1. AgP$_8$I (space group #7): r2SCAN meta-GGA electron effective mass for density of states calculations 0.42 m0, effective electron mass m$_n$* in the direction of lowest mass 0.14 m0, heaviest principal electron mass 1.03 m0, energy of the next band above the CBM at the same k-point, relative to the CBM 0.36 eV, hole DOS mass 1.32 m0, hole effective mass in the lightest direction 0.14 m0
2. CsUVO6 (space group Pbcm): r2SCAN meta-GGA ρ$_{calc}$ 5.16 g/cm³, energy above the convex hull of competing phases 69 meV/atom, cohesive energy of the solid 5.97 eV atom⁻¹ [experiment: CsUVO6 (margaritasite, P21/c): density = 5.51 g/cm³]
3. BSBr (space group #9): r2SCAN+D4 magnetization M 0.00 μB per atom
4. NdYSbTe$_3$ (space group #6): r2SCAN+rVV10 V/N 29.3 Å^3/atom
5. CuC$_6$N$_4$H$_8$ (space group #43): r2SCAN meta-GGA computed band gap 2.83 eV
6. NaMg$_4$AlP$_4$ (space group #12), gap: HSE06, wavelength: 450, thickness: 500: r2SCAN meta-GGA computed Kane parameter E$_p$ for the transition across the lowest direct bandgap 0.38 eV
7. AGSe (space group #115), start: r²SCAN: G0W0 from r2SCAN minimum over k of E$_c$(k) − E$_v$(k) in r2SCAN-based G0W0 1.04 eV, offset of the smallest direct gap above the band gap in G0W0 starting from r2SCAN 0.00 eV [experiment: AgGaSe2 (I-42d): band gap = 1.83 eV]
8. yttrium niobate (space group #141): HSE06 hybrid DFT computed band gap 5.69 eV [experiment: YNbO4 (monoclinic fergusonite, C2/c): band gap = 4.56 eV (powder, 300 K, diffuse reflectance)]
9. CdTi$_2$O$_5$ (space group #63): r2SCAN+rVV10 ρ$_{calc}$ 4.85 g/cm³, energy above the convex hull of competing phases 62 meV/atom, cohesive energy of the solid 6.01 eV atom⁻¹
10. Na2GeS3 (space group Cmc21): r2SCAN meta-GGA V/N 25.0 Å^3/atom
11. lutetium oxyiodide (space group #129): derived from a calculation of effective masses (r2SCAN on HSE06+D3's structure, without spin-orbit coupling) mean intralayer effective mass of holes with the r²SCAN functional 0.46 m0
12. Na4TiS4 (space group I-42m): HSE06 hybrid DFT magnetization M 0.00 μB per atom
13. NaHf$_3$P$_4$ (space group #166): r2SCAN meta-GGA magnetization M 0.00 μB per atom
14. Hf$_2$In$_5$ (space group #127): r2SCAN meta-GGA ρ$_{calc}$ 9.52 g/cm³, energy above the convex hull of competing phases -53 meV/atom, cohesive energy of the solid 3.78 eV atom⁻¹, D(E$_F$) 0.47 per eV per atom
15. AgPbBiSe$_3$ (space group #156): r2SCAN+rVV10 lowest optical phonon frequency 43 cm-1, max. Gamma-point phonon frequency (incl. LO/TO splitting) 169 cm-1, frequency of Ag vibrating in phase with its periodic images 67 cm-1
16. AuIr2S4 (space group P2/m): r2SCAN meta-GGA magnetization M 0.00 μB per atom